Calculations on Al1 As1 In2 P2 (I-4m2) with GFN1-xTB (tight binding) (remark: without LO-TO splitting) yield a highest-frequency Γ mode without LO–TO splitting of 364 cm⁻¹. In experiments on unstrained AlP (F-43m), the zone-centre TO phonon is 54.6 meV, or 440 cm⁻¹ (300 K). Calculations on zincblende aluminum phosphide (F-43m) (+1% isotropic strain within the (001) plane) with PBEsol (remark: without LO-TO splitting) yield a highest-frequency Γ mode without LO–TO splitting of 430 cm⁻¹. With PBEsol, we obtain for C2 Mo1 Nb1 Ta1 (R3m) (remark: without LO-TO splitting) a highest-frequency Γ mode without LO–TO splitting of 646 cm⁻¹. With PBEsol, we obtain for half-Heusler ScNiSb (F-43m) (uniaxial strain ∥ [001]: +1.2%) (remark: without LO-TO splitting) a highest-frequency Γ mode without LO–TO splitting of 248 cm⁻¹. Experimentally, CoSi (P213) at ambient pressure has a highest zone-centre phonon of 420 cm⁻¹ (single crystal, infrared reflectivity). With PBEsol, we obtain for B20 cobalt monosilicide (P2_13) (pressurized to 1.5 GPa) (remark: without LO-TO splitting) a highest-frequency Γ mode without LO–TO splitting of 445 cm⁻¹. Calculations on Al2 C2 Mo3 Ti1 (P3m1) with PBEsol (remark: without LO-TO splitting) yield a highest-frequency Γ mode without LO–TO splitting of 695 cm⁻¹. Calculations on Au1 In1 Pd2 (P-3m1) with PET-OMAD-S (machine-learned potential) (remark: without LO-TO splitting) yield a highest-frequency Γ mode without LO–TO splitting of 218 cm⁻¹. As measured, Sn (β-Sn, I41/amd) has a highest zone-centre phonon of 126.6 cm⁻¹ (Γ5 mode, zero-pressure value of fit to pressure data, Raman spectroscopy). With LDA, we obtain for white tin (tin) (pressurized to 1 GPa) (remark: without LO-TO splitting) a highest-frequency Γ mode without LO–TO splitting of 141 cm⁻¹.